Q: What does DFT-r2SCAN give for Cd3MgZn2O6 in P31m (+0.5% uniaxial strain along [11-20])?
A: The cell parameter along the c axis is 5.618 Å, the crystal density is 5.832 g cm⁻³, the average distance from each atom to its closest neighbor is 2.018 Å, the smallest first-neighbour distance of oxygen is 1.939 Å, the d_max from O to its first coordination shell is 2.200 Å and the mean ε_trans is -0.179 %.

Task: estimate the DFT-PBEsol result for Mo6Al7 in R-3m (+0.8% uniaxial strain along [11-20]).
Answer: cell parameter along the c axis 26.26 Å, crystal density 6.631 g cm⁻³, average distance from each atom to its closest neighbor 2.534 Å, smallest first-neighbour distance of aluminum 2.472 Å, d_max from Al to its first coordination shell 2.982 Å and mean ε_trans -0.177 %

Q: What does DFT-PBEsol give for C1 Hf1 N1 Ta1 in R3m (remark: doubtful)?
A: The cell parameter along the c axis is 15.54 Å.

Task: estimate the DFT-PBEsol result for the Cs-Ga compound CsGa7 in R-3m (-3% uniaxial strain along [1-100]).
Answer: cell parameter along the c axis 28.93 Å, crystal density 5.691 g cm⁻³, average distance from each atom to its closest neighbor 2.701 Å, smallest first-neighbour distance of gallium 2.531 Å, d_max from Ga to its first coordination shell 2.853 Å and mean ε_trans 0.806 %
Experimentally, unstrained CsGa7 (R-3m) has a = 6.62, c = 29.045 Å.

Task: estimate the DFT-PBE result for scheelite-type HfGeO4 (+0.75% uniaxial strain along [110]).
Answer: cell parameter along the c axis 10.62 Å, crystal density 8.173 g cm⁻³, average distance from each atom to its closest neighbor 1.854 Å, smallest first-neighbour distance of hafnium 2.139 Å, d_max from Hf to its first coordination shell 2.282 Å and mean ε_trans -0.249 %
Experiment gives unstrained HfGeO4 (scheelite, I41/a) a = 4.85, c = 10.5 Å.

Task: estimate the DFT-PBEsol result for the Fe-Co-Ni compound Fe2CoNi in P4/mmm (-1% biaxial strain in the (100) plane).
Answer: cell parameter along the c axis 5.253 Å, crystal density 8.681 g cm⁻³, average distance from each atom to its closest neighbor 2.429 Å, smallest first-neighbour distance of cobalt 2.428 Å, d_max from Co to its first coordination shell 2.934 Å and out-of-plane strain normal to (100) 2.040 %

Task: estimate the DFT-PBE result for L10 PtZn (remark: doubtful).
Answer: cell parameter along the c axis 3.514 Å
In experiments on it, a = 2.864, c = 3.51 Å (diffraction).

Task: estimate the DFT-r2SCAN result for Ti8N5 (titanium nitride) in P-4m2 (-1.5% biaxial strain in the (100) plane).
Answer: cell parameter along the c axis 8.465 Å, crystal density 5.070 g cm⁻³, average distance from each atom to its closest neighbor 2.033 Å, smallest first-neighbour distance of nitrogen 1.984 Å, d_max from N to its first coordination shell 2.170 Å and out-of-plane strain normal to (100) 1.485 %

Task: estimate the DFT-PBEsol result for BaPbS2 in R-3m (-1% uniaxial strain along [11-20]).
Answer: cell parameter along the c axis 21.28 Å, crystal density 5.889 g cm⁻³, average distance from each atom to its closest neighbor 3.037 Å, smallest first-neighbour distance of lead 3.010 Å, d_max from Pb to its first coordination shell 3.020 Å and mean ε_trans 0.326 %

Q: What does DFT-PBE give for W3MoO12 (tungsten molybdenum oxide) in R-3 (-1% biaxial strain in the (11-20) plane)?
A: The cell parameter along the c axis is 6.568 Å, the crystal density is 6.334 g cm⁻³, the average distance from each atom to its closest neighbor is 1.912 Å, the smallest first-neighbour distance of oxygen is 1.908 Å, the d_max from O to its first coordination shell is 1.919 Å and the out-of-plane strain normal to (11-20) is -0.112 %.

Task: estimate the DFT-r2SCAN result for PbSb2O6 in P-31m (+1.6% biaxial strain in the (10-10) plane).
Answer: cell parameter along the c axis 5.495 Å, crystal density 6.716 g cm⁻³, average distance from each atom to its closest neighbor 2.064 Å, smallest first-neighbour distance of lead 2.591 Å, d_max from Pb to its first coordination shell 2.626 Å and out-of-plane strain normal to (10-10) -1.151 %
Experimentally, unstrained PbSb2O6 (P-31m) has a = 5.295, c = 5.372 Å (single crystal, single-crystal X-ray diffraction).

Q: What does DFT-PBE give for rhombohedral Al4C3 in R-3m (-1.2% uniaxial strain along [1-100])?
A: The cell parameter along the c axis is 25.15 Å, the crystal density is 2.950 g cm⁻³, the average distance from each atom to its closest neighbor is 1.968 Å, the smallest first-neighbour distance of carbon is 1.928 Å, the d_max from C to its first coordination shell is 2.186 Å and the mean ε_trans is 0.269 %.
In the lab, unstrained Al4C3 (D71, R-3m) shows a = 3.33, c = 24.94 Å and a density of 2.95 g/cm³.

Task: estimate the DFT-PBEsol result for BaSrTi2O6 in I4mm (-1% biaxial strain in the (100) plane).
Answer: cell parameter along the c axis 7.885 Å, crystal density 5.693 g cm⁻³, average distance from each atom to its closest neighbor 2.088 Å, smallest first-neighbour distance of titanium 1.885 Å, d_max from Ti to its first coordination shell 2.058 Å and out-of-plane strain normal to (100) 0.571 %

Q: What does DFT-PBEsol give for Ge1 Pt6 Si2 in P31m (remark: doubtful: the cell's symmetry or starting geometry may have kept it from a lower structure)?
A: The cell parameter along the c axis is 3.492 Å, the crystal density is 16.37 g cm⁻³, the average distance from each atom to its closest neighbor is 2.428 Å, the smallest first-neighbour distance of silicon is 2.358 Å and the d_max from Si to its first coordination shell is 2.358 Å.

Task: estimate the PBE+D3(BJ) result for Au1 H1 O1 in Aem2 (-0.8% biaxial strain in the (100) plane).
Answer: cell parameter along the c axis 5.645 Å, crystal density 9.449 g cm⁻³, average distance from each atom to its closest neighbor 1.361 Å, smallest first-neighbour distance of hydrogen 0.987 Å and d_max from H to its first coordination shell 0.987 Å

Q: What does DFT-PBEsol give for LiAg2H6 (lithium silver hydride) in P321 (-1.5% biaxial strain in the (10-10) plane)?
A: The cell parameter along the c axis is 4.256 Å, the crystal density is 4.842 g cm⁻³, the average distance from each atom to its closest neighbor is 1.818 Å, the smallest first-neighbour distance of hydrogen is 1.797 Å, the d_max from H to its first coordination shell is 1.976 Å and the out-of-plane strain normal to (10-10) is 1.063 %.